Simulation summary

We ran HSE on ordered In0.25Al0.75Sb0.25As0.75 (P3m1, trigonal) (+2% biaxial strain parallel to (0001)) and found that its perpendicular strain ε_⊥ along the (0001) normal is -0.886 %.
We ran optPBE-vdW on Co3PdNi4 (Cm) (remark: doubtful: it includes the strain energy of another functional's geometry) and found that its E_form is 0.07 eV/atom.
We ran rev-vdW-DF2 on ε-molybdic anhydride (+1.5% shear deformation between [100] and [010]) (remark: doubtful: two programs disagree under rev-vdW-DF2) and found that its CBM effective mass is 0.99 m₀.
We ran r²SCAN on ordered CdS0.8Te0.2 (I-4, tetragonal) and found that its calculated VBM–CBM gap is 1.37 eV. In experiments on CdS0.8Te0.2 (alloy), the optical gap is 2.0 eV (film, direct allowed transition, Tauc plot).
We ran SevenNet-0 (machine-learned potential) on Au2Cu7Sn3 (P3m1, trigonal) and found that its Hill-averaged shear modulus G_H is 14.33 GPa, its VRH-averaged elastic modulus E is 40.80 GPa, its elastic modulus C11 is 130.5 GPa, its elastic modulus C12 is 102.3 GPa, its elastic modulus C13 is 65.92 GPa and its elastic modulus C33 is 98.10 GPa.
We ran PET-OMat-S (machine-learned potential) on La4BiAs2Te (P-1, triclinic) and found that its E_form is -1.44 eV/atom.
We ran PET-OMAD-S (machine-learned potential) on RhAgCu2 (Pmm2, orthorhombic) and found that its K_0 is 168 GPa.
When HgPb4SSe4 (I4/m, tetragonal) is calculated with HSE, the calculated min. direct gap is 1.328 eV.
We ran r²SCAN+D3(BJ) on VHfTaS6 (R3, rhombohedral) (in the VHfTaSe6 lattice) and found that its electronic density of states near the Fermi level (within about 0.2 eV) is 0.468 states/eV per atom, its spin polarization around the Fermi energy is 100 % and its largest single-site spin moment (m_max) is 1.805 Bohr magnetons.
We ran MACE-MPA-0 (machine-learned potential) on HfW2CrN2 (P4mm, tetragonal) and found that its atomic volume is 11.9 Å³/atom.
We ran HSE on In2Al4PSb5 (Cm, monoclinic) (-3.6% biaxial strain parallel to (001)) and found that its calculated min. direct gap is 1.027 eV and its average of the two in-plane principal stresses (tension taken as positive) is -4.846 GPa.
When Ba3Pd2P4 (C2/m, monoclinic) is calculated with HISS, the calculated VBM–CBM gap is 0.00 eV.
We ran r²SCAN on NiOBr (Pmmn) (on the lattice of TiOBr) and found that its net magnetic moment μ is 0.33 μB/atom.
When HfZrPtCo (F-43m, cubic) is calculated with r²SCAN, the crystallographic density D_x is 12.41 g/cm^3, the average distance from each atom to its closest neighbor is 2.834 Å, the lattice parameter along the a axis is 6.545 Å and the ⟨d_NN⟩ (Pt site, 8-fold coordination) is 2.834 Å.
When gadolinium orthoniobate (C2/c, monoclinic) (-1% [010] uniaxial strain) is calculated with GGA-PBEsol, the net magnetic moment μ is 1.17 μB/atom.
When dimagnesium silicide (Fm-3m, cubic) (+1.6% [111] uniaxial strain) is calculated with GGA-PBEsol, the atomic volume is 21.3 Å³/atom. In the lab, unstrained Mg2Si (Fm-3m) shows a volume of 21.34 Å³/atom (diffraction).